{"formula": "ordered Cd0.5Zn0.5O", "sg": "P3m1", "case": "N at the O position (N_O) (next to 3 Cd and 1 Zn), -2.4% biaxial strain in the (0001) plane (indexed on the ordered cell), 25% N doping", "xc": "HSE06", "remark": "doubtful", "net spin magnetization integrated over the cell [Bohr magnetons]": 0.997, "highest spin magnetic moment among all atomic sites [Bohr magnetons]": 0.699}
{"formula": "ordered Ge0.5Si0.5O2", "sg": "Cmmm", "case": "(010)-oriented surface, thickness t = 6.1 Å", "xc": "PBE", "remark": "doubtful: it includes the strain energy of another functional's geometry", "surface energy σ [J m-2]": 0.65}
{"formula": "ScIn3N4", "sg": "P4/mmm", "case": "neutral In vacancy (site 2 of 2), under -3% of biaxial strain in the (001) plane, 32-atom cell, from the pure elements", "xc": "PBEsol", "formation energy E_f [eV]": 3.65}
{"formula": "ordered Ge0.25Si0.75O2", "sg": "Cmmm", "case": "neutral Ge antisite on the Si site (Ge_Si) (site 1 of 2), supercell size: 24 atoms, reference: pure elements", "xc": "revPBE", "remark": "doubtful: it includes the strain energy of another functional's geometry", "formation energy E_f [eV]": 3.31}
{"formula": "SrCaPt2Cd", "sg": "Imm2", "xc": "PBEsol", "lattice parameter along the a axis [angstrom]": 4.469, "cell length b [angstrom]": 5.836, "length of lattice vector c [angstrom]": 8.836, "ρ_calc [g/cm³]": 9.085, "average distance from each atom to its closest neighbor [angstrom]": 2.847, "shortest interatomic distance [angstrom]": 2.665}
{"formula": "cubic scandium(III) nitride", "case": "(110)-oriented surface, thickness t = 9.5 Å", "xc": "PBEsol", "average distance from each atom to its closest neighbor [angstrom]": 2.106, "slab thickness d between the centres of the outermost atoms [angstrom]": 7.659, "shortest interatomic distance [angstrom]": 2.081}
{"formula": "ordered Mg0.6Zn0.4O", "case": "(100) thin film, ≈13-Å-thick layer, film plane {211} in the underlying cubic frame", "xc": "PBEsol", "work function Φ [eV]": 5.12}
{"formula": "ZnAl3C3", "sg": "R3m", "case": "neutral N at an interstitial site (N_i), 28 atoms/cell", "xc": "PBEsol", "electronic density of states near the Fermi level (within about 0.4 eV) [states/eV per atom]": 0.222}
{"formula": "CoCu", "sg": "P-6m2", "xc": "SevenNet-0 (machine-learned potential)", "VRH shear modulus G [GPa]": 48.10, "Young's modulus E in the Hill approximation [GPa]": 129.8, "elastic modulus C11 [GPa]": 226.9, "elastic modulus C12 [GPa]": 132.0, "elastic modulus C13 [GPa]": 85.80, "elastic modulus C33 [GPa]": 231.2}
{"formula": "zinc-blende boron monophosphide", "sg": "F-43m", "case": "(110)-oriented surface, thickness t = 16.0 Å", "xc": "r²SCAN+D3(BJ)", "ionization energy [eV]": 5.67}
{"formula": "clinopyroxene magnesium metagermanate", "experiment": "a = 9.604, b = 8.937, c = 5.16 Å (298 K, X-ray powder diffraction, on the paper's own axes); MgGeO3 (ilmenite, R-3): density = 4.97 g/cm³", "xc": "PBE", "lattice parameter along the a axis [angstrom]": 9.719, "cell length b [angstrom]": 9.054, "length of lattice vector c [angstrom]": 5.228, "ρ_calc [g/cm³]": 4.265, "average distance from each atom to its closest neighbor [angstrom]": 1.820, "cell angle beta (conventional cell) [degrees]": 101.1}
{"formula": "ordered Ge0.25Si0.75", "sg": "Pmc2_1", "case": "(010)-oriented surface, H-terminated 20.1 Å slab", "xc": "LDA", "ionization energy [eV]": 4.42}
{"formula": "Sn2AsI", "sg": "R-3m", "xc": "PBE", "electronic density of states near the Fermi level (within about 0.2 eV) [states/eV per atom]": 0.124}
{"formula": "wurtzite Si0.5Ge0.5", "sg": "P6_3mc", "case": "(11-20)-oriented surface, H-terminated 11.9 Å slab", "xc": "HSE06@PBE", "electron affinity [eV]": 3.11}
{"formula": "wulfenite (lead molybdenum oxide)", "sg": "I4_1/a", "case": "(001)-oriented surface, thickness t = 6.2 Å", "xc": "HSE06@PBE", "ionization energy [eV]": 8.11}
{"formula": "CoNiTi2O6", "sg": "R3", "xc": "rigid-ion Morse (force field)", "remark": "not the ground state", "polycrystalline transverse sound velocity [km/s]": 3.978, "Debye temperature from elastic wave velocities [K]": 604.1}
{"formula": "KO3Br", "sg": "R3m", "case": "(11-20)-oriented surface, thickness t = 11.8 Å", "xc": "WC", "remark": "doubtful: it includes the strain energy of another functional's geometry", "surface energy σ [J m-2]": 0.14}
{"formula": "Au4Cu", "sg": "C2/m", "case": "(001)-oriented surface, thickness t = 17.5 Å", "experiment": "Cu0.2Au0.8 (alloy): mean surface energy = 1.14 J/m² (1123 K)", "xc": "PET-OMAD-S (machine-learned potential)", "surface energy σ [J m-2]": 1.00}
{"formula": "Al3P2As", "sg": "I-4m2", "case": "(100)-oriented surface, thickness t = 9.9 Å", "xc": "PBE", "average distance from each atom to its closest neighbor [angstrom]": 2.380, "slab thickness d between the centres of the outermost atoms [angstrom]": 8.477, "shortest interatomic distance [angstrom]": 2.343}
{"formula": "YInN2", "sg": "P4/mmm", "case": "neutral In interstitial, 32-atom cell, from the pure elements", "xc": "rev-vdW-DF2", "remark": "doubtful: it includes the strain energy of another functional's geometry", "formation energy E_f [eV]": 7.35}
{"formula": "Sn3S5Se", "sg": "P3m1", "case": "Sb at the S position (Sb_S) (site 3 of 5), doped with 20% antimony", "xc": "PBE+D3(BJ)", "calculated energy separation between the highest filled and lowest empty states [eV]": 0.000}
{"formula": "C14 ScMn2", "sg": "P6_3/mmc", "case": "(10-10)-oriented surface, thickness t = 4.2 Å", "xc": "PBEsol", "remark": "doubtful", "average distance from each atom to its closest neighbor [angstrom]": 2.318, "slab thickness d between the centres of the outermost atoms [angstrom]": 3.037, "shortest interatomic distance [angstrom]": 2.021}
{"formula": "Pd2Au", "sg": "Cmcm", "case": "(001)-oriented surface, thickness t = 7.9 Å", "xc": "PBEsol", "electronic density of states near the Fermi level (within about 0.2 eV) [states/eV per atom]": 1.317}
{"formula": "MnFePdNi", "sg": "P4mm", "case": "(110)-oriented surface, thickness t = 3.8 Å", "xc": "PBEsol", "electronic density of states near the Fermi level (within about 0.2 eV) [states/eV per atom]": 0.902, "spin polarization near the Fermi level [%]": -47.64, "highest spin magnetic moment among all atomic sites [Bohr magnetons]": 3.763}